r2SCAN meta-GGA run on HP-Bi2O3 finished: cell length a = 7.794 Å, c = 6.079 Å, crystal density = 9.679 g/cm3, average nearest-neighbor distance = 2.130 Å [observed: Bi2O3 (monoclinic, P21/c): density 9.04 g/cm³]
r²SCAN+D3(BJ) run on SeO2Cl2 (Fdd2, orthorhombic), P = 4 GPa finished: cell length a = 9.567 Å, unit cell dimension b = 12.89 Å, c = 6.001 Å, crystal density = 3.266 g/cm3, average nearest-neighbor distance = 1.814 Å, shortest Se–neighbor distance in the first coordination shell = 1.604 Å
HSE06 hybrid DFT run on Sn3Mg2Se2Te3 (Immm, orthorhombic) finished: cell length a = 4.210 Å, unit cell dimension b = 6.194 Å, c = 21.38 Å, crystal density = 5.632 g/cm3, average nearest-neighbor distance = 2.903 Å, shortest Te–neighbor distance in the first coordination shell = 2.994 Å
r2SCAN meta-GGA run on AgInGa5 (P4/mmm), +1.2% biaxial strain in the (110) plane finished: cell length a = 4.057 Å, c = 8.407 Å, crystal density = 6.860 g/cm3, average nearest-neighbor distance = 2.835 Å, shortest Ag–neighbor distance in the first coordination shell = 2.815 Å, longest Ag–neighbour distance in the first coordination sphere = 2.921 Å
r2SCAN meta-GGA run on ordered Hg0.5Cd0.5Se0.5Te0.5 (P-4m2, tetragonal) finished: cell length a = 4.521 Å, c = 12.62 Å, crystal density = 6.689 g/cm3, average nearest-neighbor distance = 2.740 Å
r2SCAN meta-GGA run on HfMoZr4N6 (Pm), +1.2% uniaxial strain along [001] finished: cell length a = 5.532 Å, unit cell dimension b = 3.205 Å, c = 7.926 Å, crystal density = 8.548 g/cm3, average nearest-neighbor distance = 2.237 Å, shortest Zr–neighbor distance in the first coordination shell = 2.239 Å
r2SCAN meta-GGA run on PtPd5As (P4/mmm), +1.5% biaxial strain in the (001) plane finished: cell length a = 4.019 Å, c = 6.884 Å, crystal density = 11.98 g/cm3, average nearest-neighbor distance = 2.582 Å, shortest As–neighbor distance in the first coordination shell = 2.487 Å, longest As–neighbour distance in the first coordination sphere = 2.487 Å
HSE06+D3 run on ScOI (C2/m, monoclinic), under biaxial strain of -2% in the (100) plane finished: cell length a = 19.92 Å, unit cell dimension b = 3.775 Å, c = 7.053 Å, crystal density = 4.715 g/cm3, average nearest-neighbor distance = 2.389 Å, shortest I–neighbor distance in the first coordination shell = 2.882 Å [observed: ScOI (C2/m): a = 19.333, b = 3.861, c = 7.224 Å (on the paper's own axes)]
r²SCAN+D3(BJ) run on ordered GaSe0.75S0.25 (P63mc, hexagonal), uniaxially strained by +1.2% along [1-100] finished: cell length a = 3.742 Å, crystal density = 4.757 g/cm3, average nearest-neighbor distance = 2.421 Å, shortest Se–neighbor distance in the first coordination shell = 2.445 Å, longest Se–neighbour distance in the first coordination sphere = 2.456 Å, ⟨ε_⊥⟩ = -0.248 %
r²SCAN+D3(BJ) run on TiPt2Se3Te3 (P31m), +1.2% biaxial strain in the (0001) plane finished: cell length a = 6.623 Å, c = 5.843 Å, crystal density = 7.914 g/cm3, average nearest-neighbor distance = 2.572 Å, shortest Te–neighbor distance in the first coordination shell = 2.656 Å, longest Te–neighbour distance in the first coordination sphere = 2.836 Å
HSE06 hybrid DFT run on SrPdBr6 (R-3), +1% uniaxial strain along [1-100] finished: cell length a = 6.810 Å, c = 18.82 Å, crystal density = 4.467 g/cm3, average nearest-neighbor distance = 2.555 Å, shortest Br–neighbor distance in the first coordination shell = 2.471 Å, longest Br–neighbour distance in the first coordination sphere = 2.472 Å
r2SCAN meta-GGA run on VPO5 (P4/nmm, tetragonal), initial structure: P4/nmm finished: cell length a = 6.187 Å, crystal density = 3.322 g/cm3, average nearest-neighbor distance = 1.548 Å, minimum V–neighbor distance d_min = 1.584 Å
r²SCAN+D3(BJ) run on PdO2F2 (P-1), +1.6% biaxial strain in the (100) plane finished: cell length a = 4.613 Å, unit cell dimension b = 5.488 Å, c = 5.741 Å, crystal density = 4.677 g/cm3, average nearest-neighbor distance = 1.714 Å, shortest O–neighbor distance in the first coordination shell = 1.291 Å
DFT (PBEsol) run on Mo2CrPtN (P4/mmm, tetragonal) finished: cell length a = 4.044 Å, c = 3.848 Å, crystal density = 11.95 g/cm3, average nearest-neighbor distance = 2.137 Å
r2SCAN meta-GGA run on Nb8Mo6FeNi (Fmmm, orthorhombic), P = 12 GPa finished: cell length a = 6.314 Å, unit cell dimension b = 8.835 Å, c = 17.61 Å, crystal density = 9.694 g/cm3, average nearest-neighbor distance = 2.667 Å, shortest Ni–neighbor distance in the first coordination shell = 2.673 Å
HSE06+D3 run on TeAsCl (P3m1, trigonal) finished: cell length a = 3.875 Å, c = 6.183 Å, crystal density = 4.915 g/cm3, average nearest-neighbor distance = 2.745 Å
r2SCAN meta-GGA run on Mn4CoAl5 (P4/mmm, tetragonal), under biaxial strain of +1% in the (001) plane finished: cell length a = 2.780 Å, c = 16.93 Å, crystal density = 5.249 g/cm3, average nearest-neighbor distance = 2.574 Å, shortest Mn–neighbor distance in the first coordination shell = 2.621 Å, longest Mn–neighbour distance in the first coordination sphere = 2.780 Å
PBE+U run on NaSrFe2F7 (Imma) finished: cell length a = 7.592 Å, unit cell dimension b = 7.707 Å, c = 10.75 Å
DFT (PBEsol) run on AcOH (R-3m) finished: cell length a = 4.162 Å, c = 20.61 Å, crystal density = 7.865 g/cm3, average nearest-neighbor distance = 2.537 Å
DFT (PBEsol) run on BN (F-43m, cubic) finished: cell length a = 3.608 Å, crystal density = 3.510 g/cm3, average nearest-neighbor distance = 1.562 Å, shortest N–neighbor distance in the first coordination shell = 1.562 Å, longest N–neighbour distance in the first coordination sphere = 1.562 Å [observed: a = 3.61 Å (zincblende, 300 K), density 3.48 g/cm³ (cubic, zincblende, theoretical density)]
r2SCAN meta-GGA run on Sc2Pd4ZnIn (R-3m, rhombohedral), under biaxial strain of -0.75% in the (11-20) plane finished: cell length a = 4.531 Å, c = 22.19 Å, crystal density = 8.722 g/cm3, average nearest-neighbor distance = 2.699 Å, shortest Zn–neighbor distance in the first coordination shell = 2.679 Å, longest Zn–neighbour distance in the first coordination sphere = 2.781 Å
HSE06 hybrid DFT run on ordered NaLiMg0.5Zn0.5Te2 (Cm, monoclinic) finished: cell length a = 17.21 Å, unit cell dimension b = 4.534 Å, c = 7.870 Å, crystal density = 4.010 g/cm3, average nearest-neighbor distance = 2.797 Å, angle between the a and c axes of the conventional cell = 117.1 deg
HSE06 hybrid DFT run on SrCaNI (P63mc, hexagonal) finished: cell length a = 3.900 Å, c = 15.09 Å, crystal density = 4.488 g/cm3, average nearest-neighbor distance = 2.753 Å
r2SCAN meta-GGA run on AgTeS2 (Pmn21, orthorhombic), under biaxial strain of -1% in the (010) plane finished: cell length a = 3.616 Å, unit cell dimension b = 7.520 Å, c = 7.224 Å, crystal density = 5.065 g/cm3, average nearest-neighbor distance = 2.370 Å, shortest Te–neighbor distance in the first coordination shell = 2.317 Å
r²SCAN+D3(BJ) run on C6H2B2Cl2Se4 (P-1, triclinic), under biaxial strain of -2% in the (001) plane finished: cell length a = 4.021 Å, unit cell dimension b = 7.160 Å, c = 10.64 Å, crystal density = 2.666 g/cm3, average nearest-neighbor distance = 1.528 Å, shortest Se–neighbor distance in the first coordination shell = 1.895 Å
DFT (PBEsol) run on Mn3Ge (Pm-3m) finished: cell length a = 3.593 Å, crystal density = 8.500 g/cm3, average nearest-neighbor distance = 2.541 Å, shortest Ge–neighbor distance in the first coordination shell = 2.541 Å, longest Ge–neighbour distance in the first coordination sphere = 2.541 Å
r²SCAN+D3(BJ) run on Ta2MoS4Se2 (P3m1) finished: cell length a = 3.315 Å, c = 19.23 Å, crystal density = 6.749 g/cm3, average nearest-neighbor distance = 2.486 Å
HSE06+D3 run on TiSeS4 (P2/m, monoclinic), under biaxial strain of -1.2% in the (100) plane finished: cell length a = 5.865 Å, unit cell dimension b = 3.406 Å, c = 6.009 Å, crystal density = 3.529 g/cm3, average nearest-neighbor distance = 2.411 Å, shortest Se–neighbor distance in the first coordination shell = 2.436 Å
r2SCAN meta-GGA run on ordered Sn0.2Ge0.7Si0.1 (Cm, monoclinic) finished: cell length a = 21.45 Å, unit cell dimension b = 4.117 Å, c = 5.821 Å, crystal density = 5.194 g/cm3, average nearest-neighbor distance = 2.470 Å, angle between the a and c axes of the conventional cell = 105.7 deg
HSE06 hybrid DFT run on ordered Ga0.5Al0.5P0.25As0.75 (P3m1, trigonal), uniaxially strained by +1% along [0001] finished: cell length a = 3.965 Å, c = 13.19 Å, crystal density = 4.153 g/cm3, average nearest-neighbor distance = 2.430 Å, shortest P–neighbor distance in the first coordination shell = 2.396 Å, longest P–neighbour distance in the first coordination sphere = 2.412 Å
HSE06 hybrid DFT run on ordered BaCaZnAs0.5P0.5Bi (Cm, monoclinic) finished: cell length a = 18.33 Å, unit cell dimension b = 4.495 Å, c = 7.181 Å, crystal density = 5.666 g/cm3, average nearest-neighbor distance = 2.877 Å, angle between the a and c axes of the conventional cell = 90.20 deg
r²SCAN+D3(BJ) run on ZnS2C2Se6F6 (R-3, rhombohedral), P = 6 GPa finished: cell length a = 5.912 Å, c = 27.00 Å, crystal density = 4.519 g/cm3, average nearest-neighbor distance = 1.878 Å, shortest S–neighbor distance in the first coordination shell = 1.816 Å, longest S–neighbour distance in the first coordination sphere = 1.816 Å